{"compound": "tetragonal SnPb₃SSe₃", "space_group": "I4mm, tetragonal", "method": "MACE-MPA-0 (machine-learned potential)", "cell volume per atom [Å3/atom]": 29}
{"compound": "tetragonal UIrGa₅", "space_group": "P4/mmm, tetragonal", "system": "+1% uniaxial strain along [100]", "method": "HSE", "cell volume per atom [Å3/atom]": 18, "experiment": "unstrained UIrGa5 (P4/mmm): volume = 17.96 Å³/atom (diffraction)"}
{"compound": "cubic NbPt₃", "space_group": "Pm-3m, cubic", "method": "GGA-PBEsol", "cell volume per atom [Å3/atom]": 15, "experiment": "NbPt3 (P21/m): volume = 15.35 Å³/atom (diffraction)"}
{"compound": "tetragonal Co₃Cu₅", "space_group": "P4/mmm, tetragonal", "method": "DFT-LDA", "cell volume per atom [Å3/atom]": 11}
{"compound": "orthorhombic PtHg₄Cu₃", "space_group": "Pmmm, orthorhombic", "method": "GGA-PBEsol", "cell volume per atom [Å3/atom]": 16}
{"compound": "δ-TiH₂", "space_group": "Fm-3m, cubic", "system": "-1% uniaxial strain along [110]", "method": "r²SCAN", "cell volume per atom [Å3/atom]": 7, "experiment": "unstrained TiH2 (Fm-3m): volume = 7.42 Å³/atom (diffraction)"}
{"compound": "tetragonal HfAuSiAs", "space_group": "P4/nmm, tetragonal", "method": "r²SCAN", "cell volume per atom [Å3/atom]": 18}
{"compound": "C22H12S4", "space_group": "P-1", "system": "at 4 GPa", "method": "r²SCAN+rVV10", "cell volume per atom [Å3/atom]": 9, "experiment": "C22H12S4 (P-1) at ambient pressure: volume = 10.92 Å³/atom (93 K, diffraction)"}
{"compound": "tetragonal Ag₃In", "space_group": "I4/mmm, tetragonal", "system": "+0.8% uniaxial strain along [001]", "method": "GGA-PBEsol", "cell volume per atom [Å3/atom]": 18, "experiment": "unstrained Ag3In (Pm-3m): volume = 17.79 Å³/atom (diffraction)"}
{"compound": "C6H18BGaO", "space_group": "P21/c", "system": "at 2 GPa", "method": "optB88-vdW", "cell volume per atom [Å3/atom]": 8, "experiment": "C6H18BGaO (P21/c) at ambient pressure: volume = 9.26 Å³/atom (190 K, diffraction)"}
{"compound": "monoclinic CaIn₂SiO₆", "space_group": "Cc, monoclinic", "method": "PET-OMAD-S (machine-learned potential)", "cell volume per atom [Å3/atom]": 13}
{"compound": "trigonal Cd₃Zn₃S₂Se₄", "space_group": "P3m1, trigonal", "method": "r²SCAN", "cell volume per atom [Å3/atom]": 25}
{"compound": "trigonal VSn₃S₇Se", "space_group": "P3m1, trigonal", "system": "-1% biaxial strain in the (0001) plane", "method": "rVV10", "cell volume per atom [Å3/atom]": 22}
{"compound": "trigonal Pb₃SSe₂", "space_group": "P-3m1, trigonal", "system": "+0.75% biaxial strain in the (0001) plane", "method": "DFT-LDA", "cell volume per atom [Å3/atom]": 26}
{"compound": "tetragonal TiNbC₂", "space_group": "P4/mmm, tetragonal", "method": "r²SCAN", "cell volume per atom [Å3/atom]": 11}
{"compound": "monoclinic Ag₂GeS₃", "space_group": "Cc, monoclinic", "system": "-1.5% biaxial strain in the (001) plane", "method": "r²SCAN", "cell volume per atom [Å3/atom]": 22, "experiment": "unstrained Ag2GeS3 (Cmc21): volume = 22.06 Å³/atom (diffraction)"}
{"compound": "InSeBr", "space_group": "P63mc", "method": "PBEsol+D3", "cell volume per atom [Å3/atom]": 27}
{"compound": "orthorhombic UNi₂", "space_group": "Cmcm, orthorhombic", "method": "optPBE-vdW", "cell volume per atom [Å3/atom]": 16, "experiment": "UNi2 (P63/mmc): volume = 14.69 Å³/atom (diffraction)"}
{"compound": "monoclinic CsGeH", "space_group": "P2₁/m, monoclinic", "method": "PET-MAD-S 1.6 (machine-learned potential)", "cell volume per atom [Å3/atom]": 28}
{"compound": "W2FeB2", "space_group": "P4/mbm", "system": "+1.5% uniaxial strain along [001]", "method": "PET-OMat-S (machine-learned potential)", "cell volume per atom [Å3/atom]": 11}
{"compound": "trigonal ordered Mg₀.₂₅Cd₀.₇₅S₀.₈₇₅Se₀.₁₂₅", "space_group": "P3m1, trigonal", "method": "SevenNet-0 (machine-learned potential)", "cell volume per atom [Å3/atom]": 26}
{"compound": "tetragonal WNb₅Al₂", "space_group": "P-4m2, tetragonal", "method": "HSEsol", "cell volume per atom [Å3/atom]": 17}
{"compound": "monoclinic AgCd₂GaSe₄", "space_group": "Cm, monoclinic", "system": "+2% biaxial strain in the (010) plane", "method": "BLYP", "cell volume per atom [Å3/atom]": 31}
{"compound": "C8H7BrO2", "space_group": "P-1", "system": "at 6 GPa", "method": "HSE06+D3(BJ)", "cell volume per atom [Å3/atom]": 8, "experiment": "C8H7BrO2 (P-1) at ambient pressure: volume = 10.70 Å³/atom (173 K, diffraction)"}
{"compound": "Ir2Rh3Ag", "space_group": "P3m1", "system": "+1.5% uniaxial strain along [0001]", "method": "SCAN+rVV10", "cell volume per atom [Å3/atom]": 14}
{"compound": "Mg₂Ni₃Si Laves phase", "system": "-3% uniaxial strain along [0001]", "method": "r²SCAN", "cell volume per atom [Å3/atom]": 13}
{"compound": "monoclinic NaAgTa₂N₄", "space_group": "C2, monoclinic", "system": "C2 order", "method": "HSE", "cell volume per atom [Å3/atom]": 15}
{"compound": "SrPd2In", "space_group": "Pmma", "system": "-1% biaxial strain in the (001) plane", "method": "GGA-PBEsol", "cell volume per atom [Å3/atom]": 22}
{"compound": "Nb8Fe", "space_group": "Fmmm", "system": "at 2 GPa", "method": "GFN1-xTB (tight binding)", "cell volume per atom [Å3/atom]": 17}
{"compound": "CSe2", "space_group": "P42/mnm", "method": "optPBE-vdW", "cell volume per atom [Å3/atom]": 33}
{"compound": "tetragonal NbWPd₈", "space_group": "P4/m, tetragonal", "method": "GGA-PBEsol", "cell volume per atom [Å3/atom]": 15}
{"compound": "elpasolite Cs₂KGaF₆", "method": "r²SCAN", "cell volume per atom [Å3/atom]": 18}